DFT results

Crystal, Space group, System, Method, Remark, Result, observed
zinc scandium oxide Zn2Sc2O5, P63/mmc, -, SevenNet-0 (machine-learned potential), -, lowest zone-centre optic mode frequency (negative when imaginary) 37.78 1/cm, -
europium zinc silicide EuZnSi, Immm, +0.8% biaxial strain in the (100) plane, PBEsol, -, maximum first-shell Eu–neighbour separation r_max 3.200 Å, -
intermetallic ScTaAg2Ga2, Pmc21, -, PBEsol, -, V/N 16.9 Å3/atom, -
barium strontium zirconium oxide BaSrZr2O6, P4/mmm, +2.4% biaxial strain in the (001) plane, PET-OMAD-S (machine-learned potential), -, V/N 14.9 Å3/atom, -
Ta2O5, Pmm2, "-3% biaxial strain in the (001) plane, other dimensions held", r²SCAN, -, ⟨dNN⟩ 1.904 Å; shortest O–X distance (X in the first shell) 1.883 Å; maximum first-shell O–neighbour separation r_max 2.170 Å, -
hafnium titanium vanadium oxide Hf2TiVO8, C2/m, -2.4% biaxial strain in the (001) plane, PBE, doubtful, electronic density of states near the Fermi level (within about 0.4 eV) 0.270 states/eV per atom; DOS spin polarization near EF 97.93 %, -
Al3AsBi3In, Cm, +1.2% biaxial strain in the (001) plane, r²SCAN, -, lattice constant a 14.87 Å; b 4.492 Å; unit-cell parameter c 7.648 Å; ρ 5.937 g cm⁻³; ⟨dNN⟩ 2.655 Å; shortest Al–X distance (X in the first shell) 2.499 Å, -
Pt5InP, P4/mmm, -1% biaxial strain in the (110) plane, PBE, -, lattice constant a 3.991 Å; unit-cell parameter c 7.006 Å; ρ 16.69 g cm⁻³; ⟨dNN⟩ 2.548 Å; shortest In–X distance (X in the first shell) 2.797 Å; maximum first-shell In–neighbour separation r_max 2.886 Å, "unstrained Pt5InP (tetragonal 1-5-1 layered structure, P4/mmm): a = 3.947, c = 6.974 Å (300 K, synchrotron powder XRD)"
brownmillerite-type AlCa2CoO5, -, -, PBE+U, -, highest spin magnetic moment among all atomic sites 2.950 μB, -
CuPt-ordered Ga2PAs, R3m, -, GFN1-xTB (tight binding), -, shear modulus (VRH average) 34.09 GPa; modulus of elasticity (Hill average) 86.64 GPa; elastic stiffness c11 114.6 GPa; elastic stiffness c12 41.71 GPa; elastic stiffness c13 33.46 GPa; elastic stiffness c33 120.5 GPa, -
GaAlSb2, P-4m2, -3% biaxial strain in the (001) plane, PBE, without LO-TO splitting, highest phonon wavenumber at q = 0 (without LO–TO splitting) 331 1/cm, -
intermetallic RuCu2Al6, Cmcm, -, PBEsol, -, electronic density of states near the Fermi level (within about 0.4 eV) 0.444 states/eV per atom; configurational energy (I4/mmm ordering taken as zero) -3.003 meV atom⁻¹, -
cubic O3PbTi, -, -, revTPSS, without LO-TO splitting, highest phonon wavenumber at q = 0 (without LO–TO splitting) 534 1/cm, "O3PbTi (tetragonal perovskite, P4mm): highest zone-centre phonon = 626.8 cm⁻¹ (ceramic, 300 K, unpolarised Raman)"
CSW, C2/m, at 7.5 GPa, PET-MAD-S 1.6 (machine-learned potential), -, V/N 11.4 Å3/atom, -
GeSe6SiSn, Cc, -, PBE, -, heat of formation -0.29 eV atom⁻¹, -
intermetallic Cd3Mg5, Pmm2, -, PBEsol, -, ρ 4.474 g cm⁻³; ⟨dNN⟩ 3.021 Å; lattice constant a 3.231 Å; b 9.743 Å; unit-cell parameter c 5.409 Å; average Mg-site bond length (12 nearest neighbors) 3.118 Å, -